Simulation summary

## Pd2Pt13 in P-1
r2SCAN+SOC results
calculated bandgap energy: 0.0 eV

## BaAg2Al in Cmcm
r²SCAN results
calculated bandgap energy: 0.0 eV

## C10H8BrN3O2 in P21/m, -1% (001) biaxial strain
GW (G0W0@r2SCAN) results
calculated bandgap energy: 4.8 eV

## FeNi3Ag in Cmcm
HISS results
calculated bandgap energy: 0.0 eV

## Au4TeSe5 in I4/m, at the lattice parameters of Ag4TeSe5
HSE results
calculated bandgap energy: 0.0 eV

## Ca2MgTe3 in Immm
DFT-LDA results
calculated bandgap energy: 1.7 eV

## LaPdZn in Pnma, +2% [001] uniaxial strain
HSE results
calculated bandgap energy: 0.0 eV

## Mo2CrNbN4 in P-3m1
BLYP results
calculated bandgap energy: 0.0 eV

## Ti6VCrMn8 in I4/mmm
HSE results
calculated bandgap energy: 0.0 eV

## Ag2Li2TiS4 in I-42m
HSE results
calculated bandgap energy: 2.9 eV

## Sr2PI in R-3m
r²SCAN results
calculated bandgap energy: 1.9 eV

## Nb4InSnC2 in P-6m2
GAM results
calculated bandgap energy: 0.0 eV

## Sr3RuFe2O9 in P-3m1
r²SCAN results
calculated bandgap energy: 0.0 eV

## NbSeBr2 in C2
rev-vdW-DF2 results
calculated bandgap energy: 0.8 eV

## D019 Fe3Ga, -1% (0001) biaxial strain
r²SCAN results
calculated bandgap energy: 0.0 eV

## MnFe2CoNi in Fmm2, +1% uniaxial strain along [010]
HSE12s results
calculated bandgap energy: 0.0 eV

## ilmenite-type ZnTiO3 in R-3, +3% biaxial strain in the (0001) plane
GGA-PBEsol results
calculated bandgap energy: 3.0 eV
experiment: unstrained ZnTiO3 (R-3): band gap 3.06 eV

## MoWSi4 in P4/nmm
WC results
calculated bandgap energy: 0.0 eV

## ZnHg2SSe2 in P3m1, at 1.5 GPa
GGA-PBEsol results
calculated bandgap energy: 0.0 eV

## Ge3S2Te4 in P3m1, pressure: 2 GPa
HSE results
calculated bandgap energy: 0.0 eV

## stannite Cu2CdSiTe4 in I-42m, -1.5% (100) biaxial strain
SOGGA11-X results
calculated bandgap energy: 2.9 eV

## Pb3ZrHf2O9 in Cm
HSE results
calculated bandgap energy: 4.1 eV

## Ca5P8 in C2/m, +2% (001) biaxial strain
DSH results
calculated bandgap energy: 2.0 eV

## InGaS3 in P61, pressure: 3 GPa
M08-SO results
calculated bandgap energy: 5.3 eV
experiment: InGaS3 (P61) at ambient pressure: band gap 2.73 eV (imaging spectroscopic ellipsometry)

## Co2Au5Si in Pbam
PBEsol+SOC results
calculated bandgap energy: 0.0 eV

## ZrNi2In5 in I4/mmm, +0.5% (001) biaxial strain
LAK results
calculated bandgap energy: 0.0 eV

## PdAg4Zn4 in I4/mmm
HSE results
calculated bandgap energy: 0.0 eV

## WZnAl2 in I4/mmm
SCAN results
calculated bandgap energy: 0.0 eV

## CrNiPd6 in P4/mmm
HSE results
remark: not the ground state
calculated bandgap energy: 0.0 eV

## Ni8Al2P in Immm
TM results
calculated bandgap energy: 0.0 eV

## Ba2TaMoO6 in Fm-3m, pressure: 10 GPa
OFR2 results
calculated bandgap energy: 0.0 eV

## B2CSe in I-42d, at the lattice parameters of B2CS
GGA-PBEsol results
calculated bandgap energy: 0.5 eV